## LaSc2F3At6 in Cm
BEEF-vdW results
average volume per atom: 31.9 Å³/atom

## RuCo3 in R-3m
PBEsol results
magnetization M: 1.04 Bohr magnetons per atom

## SnGe6C in P3m1, ε_[0001] = +1.5%, uniaxial
PBEsol results
average DOS within approximately ±0.2 eV of the Fermi level: 0.266 states/eV per atom
strain-induced change in total energy: 2.287 meV atom⁻¹
uniaxial tensile stress (negative in compression): 2.182 GPa

## Pt3Pd3Ag3In2Ga in Cmm2
r²SCAN results
average DOS within approximately ±0.4 eV of the Fermi level: 0.282 states/eV per atom
modulus of rigidity (Hill average): 43.21 GPa
Young's modulus (Voigt–Reuss–Hill average): 118.2 GPa
ω_max(Γ) of the simulation cell: 197.3 1/cm
mixing enthalpy with respect to P4mm PtPdAgGa and P4mm PtPdAgIn: 19.81 meV atom⁻¹
Poisson's ratio from the Hill-averaged bulk and shear moduli: 0.368

## LiIO3 in P63
r²SCAN results
average volume per atom: 13.4 Å³/atom
experiment: volume 13.44 Å³/atom (diffraction)

## NbTi2Mo3 in Amm2
PBEsol results
average DOS within approximately ±0.2 eV of the Fermi level: 1.234 states/eV per atom
modulus of rigidity (Hill average): 44.63 GPa
Young's modulus (Voigt–Reuss–Hill average): 124.3 GPa
direction-averaged Drude plasma frequency: 6.269 eV
direction-averaged ρλ: 6.036 10⁻¹⁶ Ω m²
Poisson's ratio from the Hill-averaged bulk and shear moduli: 0.393

## LaAuOSe in P4/nmm
HSE06 results
theoretical direct band gap: 1.320 eV
hole effective mass (harmonic mean over directions): 0.475 m₀

## Ag2CdI4 in I-42m, +2.4% biaxial strain in the (100) plane
r2SCAN+D4 results
remark: without LO-TO splitting
highest phonon wavenumber at q = 0 (without LO–TO splitting): 142 1/cm